Within GGA-PBEsol, monoclinic Au1 In6 Pd5 (P2/m, no. 10) is found to have a lattice parameter a of 4.627 Å, a cell length b of 6.514 Å, a unit cell dimension c of 7.296 Å, a density of 11.20 g/cm³, a mean NN distance of 2.792 Å and a conventional unit cell angle β of 107.1 degrees.
Au2ZnAl2 (Pmmn) was studied in r2SCAN meta-GGA, where its formation energy from the elements equals -0.37 eV/atom.
Within GGA-PBEsol, a (101̄0)-oriented film of Al3 Ir2 Pd1 Zr3 (~12 Å thick, indexed on the ordered crystal's axes, outermost Zr replaced by Ti) is found to have an average DOS within approximately ±0.2 eV of the Fermi level of 0.672 states/eV per atom.
Within DFT-LDA, cadmium incorporated on the copper sublattice (site 1 of 3) in orthorhombic Cu5 Pt3 (Cmmm, no. 65) (site fraction 1/20) (remark: doubtful: it includes the strain energy of another functional's geometry) is found to have a substitution energy of -0.39 eV.
monoclinic Ba1 O3 Pd1 (C2/m, no. 12) was studied in vdW-DF-cx (remark: doubtful), where its electron band mass equals 1.02 m₀.
orthorhombic Al1 Au1 Ga1 Mn1 Rh2 Ti2 (I2₁2₁2₁, no. 24) was studied in GGA-PBEsol, where its average DOS within approximately ±0.4 eV of the Fermi level equals 0.466 states/eV per atom and its E_mix (ref. Ti₂MnRh₂AuGa₂ and Ti₂MnRh₂AuAl₂, both P4̄m2) equals 0.059 meV/atom.
Within HSE12, sodium incorporated on the potassium sublattice in B1 KBr (site fraction 1/16) is found to have a calculated widest band gap in the vicinity of the Fermi level of 5.892 eV and a calculated HOMO-LUMO energy gap ΔEHL of 5.892 eV. Measurements on undoped KBr (Fm-3m) find a band gap of 7.4 eV.
Within OFR2, a neutral strontium vacancy in monoclinic Mg1 O6 Po1 Sr2 (C2/m, no. 12) (30-atom supercell, referenced to the pure elements) (remark: doubtful: it includes the strain energy of another functional's geometry) is found to have a defect formation energy of 9.42 eV.
Within HSE06 hybrid DFT, a neutral Zn-on-Al antisite in Zn2InAl3O8 (R-3m) (28-atom cell, from the pure elements) (remark: doubtful: it includes the strain energy of another functional's geometry) is found to have a defect formation energy of 6.66 eV.
AgCl (R3m) was studied in DSH, where its calculated widest band gap in the vicinity of the Fermi level equals 4.351 eV and its calculated HOMO-LUMO energy gap ΔEHL equals 4.351 eV. In experiments on AgCl (phase not stated), the band gap is 3.2 eV (50 K).
Within PET-OMat-S (machine-learned potential), a neutral cadmium vacancy (next to 4 Se) in tetragonal ordered CdS₀.₄Se₀.₆ (I4̄m2, no. 119) (30-atom supercell, referenced to the pure elements) is found to have a defect formation energy of 3.20 eV.
Within DFT-LDA, the (001) surface of YScN2 (I41/amd) (11.6 Å film) is found to have an electron work function of 3.59 eV.